Computed values

rock-salt TiC in Fm-3m, +1.2% biaxial strain in the (001) plane by r²SCAN => ρ(300 K) 12.9 μΩ·cm [expt.: unstrained TiC (Fm-3m): resistivity 50 μΩ cm (293 K)]
rhombohedral Sb in R-3m, rhombohedral, -2% biaxial strain in the (0001) plane by PBEsol => ρ(300 K) 40.1 μΩ·cm [expt.: unstrained Sb (R-3m): resistivity 39 μΩ cm (polycrystal, 273 K, handbook value)]
NbSiAs in P4/nmm, -3.6% biaxial strain in the (001) plane by r²SCAN (remark: doubtful: the k-mesh, or the interpolation on it, may be too coarse) => ρ(300 K) 32.0 μΩ·cm [expt.: unstrained NbSiAs (P4/nmm): resistivity 410 μΩ cm (300 K)]
bcc Na, +2.25% shear strain between [110] and [001] by PBEsol => ρ(300 K) 3.6 μΩ·cm [expt.: unstrained Na (Im-3m): resistivity 4.35 μΩ cm (conductivity)]
alpha-Pt2Si, +1.5% uniaxial strain along [100] by PBEsol => ρ(300 K) 4.4 μΩ·cm [expt.: Pt2Si (I4/mmm): resistivity 35.2 μΩ cm (film, 295 K, four-point probe)]
LiPt in P-6m2 by PBEsol => ρ(300 K) 4.3 μΩ·cm
1T-LiTiS2 by r²SCAN (remark: doubtful) => ρ(300 K) 131.9 μΩ·cm
tetragonal ZrCu in P4/nmm, tetragonal by PBEsol => ρ(300 K) 16.9 μΩ·cm [expt.: ZrCu (amorphous): resistivity 178 μΩ cm (metallic glass)]
bcc Mo, +3% uniaxial strain along [111], other dimensions held by r²SCAN => ρ(300 K) 6.1 μΩ·cm [expt.: unstrained Mo (bcc, Im-3m): resistivity 5.2 μΩ cm (273 K)]
hexagonal TaW2CN2 in P-6m2, hexagonal, on the lattice of TaNb2CN2 by r²SCAN => ρ(300 K) 24.8 μΩ·cm
CrB-type NbB by PBEsol => ρ(300 K) 8.9 μΩ·cm [expt.: resistivity 64.5 μΩ cm (rhombic)]
Ti2InN MAX phase by PBEsol => ρ(300 K) 32.3 μΩ·cm
AlB2-type ScB2 in P6/mmm, +3% shear strain between [11-20] and [0001] by PBEsol => ρ(300 K) 7.9 μΩ·cm [expt.: unstrained ScB2 (P6/mmm): resistivity 15 μΩ cm (295 K)]
Hf3ZrN4 in Pm-3m by r²SCAN => ρ(300 K) 15.4 μΩ·cm
cubic LuAl2 in Fd-3m, cubic, on the lattice of YAl2 by r²SCAN => ρ(300 K) 22.9 μΩ·cm
tetragonal WVGe2Si2 in P4/mmm, tetragonal by PBEsol => ρ(300 K) 19.3 μΩ·cm
Ti2CSn MAX phase, -2% uniaxial strain along [0001] by PBEsol => ρ(300 K) 12.9 μΩ·cm
trigonal WMoCSi in P3m1, trigonal by r²SCAN => ρ(300 K) 23.1 μΩ·cm
SbIn in Pm-3m, on the lattice of RhIn by r²SCAN => ρ(300 K) 2.8 μΩ·cm
cubic NbIr3 in Pm-3m, cubic by PBEsol => ρ(300 K) 7.7 μΩ·cm
HfTiN2 in P4/mmm, 1 + 1 superlattice by r²SCAN => ρ(300 K) 24.4 μΩ·cm
cubic ReO3 by r²SCAN (remark: doubtful) => ρ(300 K) 5.7 μΩ·cm [expt.: resistivity 9.2 μΩ cm (295 K)]
hexagonal VB2, +1.5% uniaxial strain along [11-20], other dimensions held by r²SCAN => ρ(300 K) 8.7 μΩ·cm [expt.: unstrained VB2 (P6/mmm): resistivity 13 μΩ cm (295 K, handbook value)]
AlB2-type NbB2 in P6/mmm by r²SCAN => ρ(300 K) 9.8 μΩ·cm [expt.: resistivity 12 μΩ cm (298 K, probably sintered sample)]